At the PET-OMat-S (machine-learned potential) level, Pd3Co3Sb2 (P4mm, tetragonal) (remark: without LO-TO splitting) shows an ω_max(Γ) of 223 cm^-1.

According to PET-OMat-S (machine-learned potential), GaY2BN4 (P3m1) (remark: without LO-TO splitting) has an ω_max(Γ) of 1225 cm^-1.

According to r2SCAN, GeSi5 (P2/m, monoclinic) (remark: without LO-TO splitting) has an ω_max(Γ) of 512 cm^-1.

According to PBEsol, B2NP (P3m1, trigonal) (remark: without LO-TO splitting) has an ω_max(Γ) of 962 cm^-1.

According to PET-OMAD-S (machine-learned potential), NbZrN2 (I41/amd, tetragonal) (remark: without LO-TO splitting) has an ω_max(Γ) of 548 cm^-1.

At the CHGNet 0.3.0 (machine-learned potential) level, HgZn2SeTe2 (P3m1) (at 2 GPa) (remark: doubtful: it relaxed to a cell whose proportions differ from the given one's by over 8%; without LO-TO splitting) shows an ω_max(Γ) of 171 cm^-1.

At the PBEsol level, hexagonal diamond Si (uniaxial [0001] strain of +2.4%) (remark: without LO-TO splitting) shows an ω_max(Γ) of 500 cm^-1. As measured, unstrained Si (4-layer polytype, P63/mmc) has a highest zone-centre phonon of 516 cm⁻¹ (powder, Raman at room temperature).

At the MACE-MPA-0 (machine-learned potential) level, FeMoB2 (Pmc21, orthorhombic) (remark: without LO-TO splitting) shows an ω_max(Γ) of 721 cm^-1.

According to PBE, ordered Hf0.25Zr0.25Ti0.5Se2 (Cmm2, orthorhombic) (remark: without LO-TO splitting) has an ω_max(Γ) of 275 cm^-1.

According to PBEsol, LuCuNI (P3m1) (remark: without LO-TO splitting) has an ω_max(Γ) of 578 cm^-1.

According to LDA, 1T-SnSe2 (external pressure of 4 GPa) (remark: without LO-TO splitting) has an ω_max(Γ) of 242 cm^-1.

At the MACE-MPA-0 (machine-learned potential) level, NbGaC2 (R3m, rhombohedral) (remark: without LO-TO splitting) shows an ω_max(Γ) of 494 cm^-1.

At the r2SCAN level, ordered Cd0.6Hg0.4S0.6Se0.4 (R3m, rhombohedral) (-0.5% biaxial strain parallel to (0001)) (remark: without LO-TO splitting) shows an ω_max(Γ) of 286 cm^-1.

According to PBE, rock-salt ScP (Fm-3m) (remark: without LO-TO splitting) has an ω_max(Γ) of 302 cm^-1.

According to MACE-MPA-0 (machine-learned potential), NiTiSi4 (R-3m, rhombohedral) (remark: without LO-TO splitting) has an ω_max(Γ) of 367 cm^-1.

According to r²SCAN+D3(BJ), tetragonal NbKO3 (uniaxial [100] strain of +2.4%) (remark: without LO-TO splitting) has an ω_max(Γ) of 586 cm^-1. As measured, unstrained NbKO3 (orthorhombic perovskite, Amm2) has a highest zone-centre phonon of 600 cm⁻¹ (ceramic, 300 K, Raman).

At the PBE level, calcite-type CdCO3 (-2.4% biaxial strain parallel to (10-10)) (remark: without LO-TO splitting) shows an ω_max(Γ) of 1370 cm^-1. When unstrained CdCO3 (R-3c) is measured, the highest zone-centre phonon is 1393 cm⁻¹ (powder, Raman at ambient conditions).

At the PBEsol level, Ba2F3Cl (R3m, rhombohedral) (at the lattice parameters of Sr2F3Cl) (remark: without LO-TO splitting) shows an ω_max(Γ) of 337 cm^-1.

At the PBEsol level, NbGa3 (I4/mmm) (at 5 GPa) (remark: without LO-TO splitting) shows an ω_max(Γ) of 266 cm^-1.

According to PBEsol, wurtzite CdSe (uniaxial [0001] strain of +2%) (remark: without LO-TO splitting) has an ω_max(Γ) of 181 cm^-1.

At the MACE-MPA-0 (machine-learned potential) level, NbZrSc4Ba2O12 (Pm, monoclinic) (remark: without LO-TO splitting) shows an ω_max(Γ) of 648 cm^-1.

According to PBEsol, rutile-type SiO2 (remark: without LO-TO splitting) has an ω_max(Γ) of 926 cm^-1. As measured, it has a highest zone-centre phonon of 967 cm⁻¹ (rutile (stishovite), Raman scattering).

At the PET-OMat-S (machine-learned potential) level, CoRhRuTa (Pmmm, orthorhombic) (uniaxial [010] strain of +3%) (remark: without LO-TO splitting) shows an ω_max(Γ) of 217 cm^-1.

According to MACE-MPA-0+D3(BJ) (machine-learned potential), InCdAlO4 (R3m, rhombohedral) (remark: without LO-TO splitting) has an ω_max(Γ) of 653 cm^-1.